Calculated properties

We ran PBEsol on GaAg2BO4 (I-4) (remark: without LO-TO splitting) and found that its highest optical phonon frequency at Γ is 856 cm^-1.
When AlMo2C (R3m) is calculated with MACE-MPA-0 (machine-learned potential) (remark: without LO-TO splitting), the highest optical phonon frequency at Γ is 396 cm^-1.
When ZrSc2N2 (R-3m) is calculated with PBEsol (remark: without LO-TO splitting), the highest optical phonon frequency at Γ is 525 cm^-1.
When In2ZnRh2 (P4/mbm) is calculated with SevenNet-l3i5 (machine-learned potential) (remark: without LO-TO splitting), the highest optical phonon frequency at Γ is 203 cm^-1.
When InMg2N (P6_3/mmc) is calculated with PET-OMAD-S (machine-learned potential) (remark: without LO-TO splitting), the highest optical phonon frequency at Γ is 487 cm^-1.
Experimentally, BiSeI (Pnma) has a highest zone-centre phonon of 181 cm⁻¹ (film, Raman). When BiSeI (P21/m) is calculated with PET-OMat-S+D3(BJ) (machine-learned potential) (remark: without LO-TO splitting), the highest optical phonon frequency at Γ is 176 cm^-1.
We ran PET-OMat-S (machine-learned potential) on Cu5Ni2Co (R3m) (remark: without LO-TO splitting) and found that its highest optical phonon frequency at Γ is 284 cm^-1.
We ran PET-OMAD-S (machine-learned potential) on In5P3Sb2 (C2) (remark: without LO-TO splitting) and found that its highest optical phonon frequency at Γ is 316 cm^-1.
We ran PET-OMat-S (machine-learned potential) on Zn2SrCs2S4 (C2/m) (remark: without LO-TO splitting) and found that its highest optical phonon frequency at Γ is 304 cm^-1.
When Mo2IrCo (P4/mmm) is calculated with PET-OMat-S (machine-learned potential) (remark: without LO-TO splitting), the highest optical phonon frequency at Γ is 254 cm^-1.
When Sn2Au3 (Fdd2) is calculated with PET-OMat-S (machine-learned potential) (remark: without LO-TO splitting), the highest optical phonon frequency at Γ is 122 cm^-1.
We ran PBEsol on CsRbHOCl (Cm) (remark: without LO-TO splitting) and found that its highest optical phonon frequency at Γ is 3653 cm^-1.
When Ga5NAs4 (Imm2) is calculated with PET-OMAD-S (machine-learned potential) (remark: without LO-TO splitting), the highest optical phonon frequency at Γ is 548 cm^-1.
We ran PBEsol on TiZrGe (I4/mmm) (remark: without LO-TO splitting) and found that its highest optical phonon frequency at Γ is 306 cm^-1.
We ran SevenNet-0 (machine-learned potential) on Y6AsN2S2 (C2/m) (remark: without LO-TO splitting) and found that its highest optical phonon frequency at Γ is 317 cm^-1.
When Ni2Co6Fe (Immm) is calculated with SevenNet-l3i5 (machine-learned potential) (remark: without LO-TO splitting), the highest optical phonon frequency at Γ is 286 cm^-1.
When Ti2V2W3 (R-3m) is calculated with PBEsol (remark: without LO-TO splitting), the highest optical phonon frequency at Γ is 266 cm^-1.
We ran PBEsol on Mg4RhNi (P4/mmm) (remark: without LO-TO splitting) and found that its highest optical phonon frequency at Γ is 320 cm^-1.
When RhPtGe2 (Pmn21) is calculated with PET-OMat-S (machine-learned potential) (remark: without LO-TO splitting), the highest optical phonon frequency at Γ is 254 cm^-1.
We ran MACE-MPA-0 (machine-learned potential) on In3P2As (Cc) (remark: without LO-TO splitting) and found that its highest optical phonon frequency at Γ is 313 cm^-1.
We ran PET-OMat-S (machine-learned potential) on AlZnNi4 (C2/m) (remark: without LO-TO splitting) and found that its highest optical phonon frequency at Γ is 330 cm^-1.
When Ta4GeSi (P4/mcc) is calculated with PBEsol (remark: without LO-TO splitting), the highest optical phonon frequency at Γ is 431 cm^-1.
When B7N4P3 (Cm) is calculated with rVV10 (remark: without LO-TO splitting), the highest optical phonon frequency at Γ is 1331 cm^-1.
When Co6ScGe4Si2 (P6/mmm) is calculated with PET-OMat-S (machine-learned potential) (remark: without LO-TO splitting), the highest optical phonon frequency at Γ is 417 cm^-1.
When CoLiNa2H6 (P-3m1) is calculated with MACE-MPA-0 (machine-learned potential) (remark: without LO-TO splitting), the highest optical phonon frequency at Γ is 1782 cm^-1.
We ran PBEsol on TaW5Mo6 (Immm) (remark: without LO-TO splitting) and found that its highest optical phonon frequency at Γ is 265 cm^-1.
When SnZnPSb (Cc) is calculated with PBEsol (remark: without LO-TO splitting), the highest optical phonon frequency at Γ is 331 cm^-1.
When Zn5STe4 (Imm2) is calculated with Stillinger-Weber (force field) (remark: without LO-TO splitting), the highest optical phonon frequency at Γ is 411 cm^-1.
We ran PBEsol on TaVMo (P4/nmm) (remark: without LO-TO splitting) and found that its highest optical phonon frequency at Γ is 287 cm^-1.
When Au2Cs3Br (P4/mmm) is calculated with PBEsol (remark: without LO-TO splitting), the highest optical phonon frequency at Γ is 90 cm^-1.
We ran MACE-MPA-0 (machine-learned potential) on Ti2V2CN3 (R-3m) (remark: without LO-TO splitting) and found that its highest optical phonon frequency at Γ is 628 cm^-1.
We ran PET-OMAD-S (machine-learned potential) on Nb2Ti2ZrN5 (I4mm) (remark: without LO-TO splitting) and found that its highest optical phonon frequency at Γ is 617 cm^-1.